Calculated properties

Hg2Zn5S7 in R3m by HSE06 → formation energy -0.7 eV per atom
Pb2CuInO3S in No. 129 by M06-SX → calculated energy gap 1.3 eV
TiPt8 in No. 139 by r2SCAN → mean atomic volume 15 Å³/atom [observed: volume = 14.96 Å³/atom (diffraction)]
Hg2SnGeSb3P in No. 1, at 2 GPa by PBEsol → N(E) within ~0.2 eV of E_F 0.044 states/eV per atom
WFeNi6 in No. 123, at 2.5 GPa by LDA → N(E) within ~0.2 eV of E_F 1.252 states/eV per atom, spin polarization near the Fermi level -44.71 %, largest atomic spin magnetic moment 2.791 μB
B4P2AsSb in No. 156 by HLE17 → calculated smallest valence-to-conduction band gap at the same k-point 1.299 eV
CrPt4 in No. 2, -2.4% biaxial strain in the (100) plane by LDA → N(E) within ~0.4 eV of E_F 1.174 states/eV per atom, largest atomic spin magnetic moment 2.024 μB
Nb2Se3 in No. 11, +1.2% biaxial strain in the (100) plane by r2SCAN → longest center-to-vertex distance in the Se coordination polyhedron 3.064 Å, lattice strain perpendicular to the (100) planes -0.720 %
PbHg3TeSe3 in No. 8 by M08-SO → calculated energy gap 2.7 eV
SbGaSeTe2 in No. 160 by r²SCAN+rVV10 → N(E) within ~0.2 eV of E_F 0.105 states/eV per atom
Hf5Mn4Ru in No. 123 by PBEsol → speed of sound (longitudinal, polycrystalline) 4.612 km s⁻¹, transverse wave speed c_T in a polycrystalline solid 2.411 km s⁻¹, Debye temperature from elastic wave velocities 322.0 K
SrRu2GeAs in Fmm2, Fmm2 order by LDA → N(E) within ~0.4 eV of E_F 0.476 states/eV per atom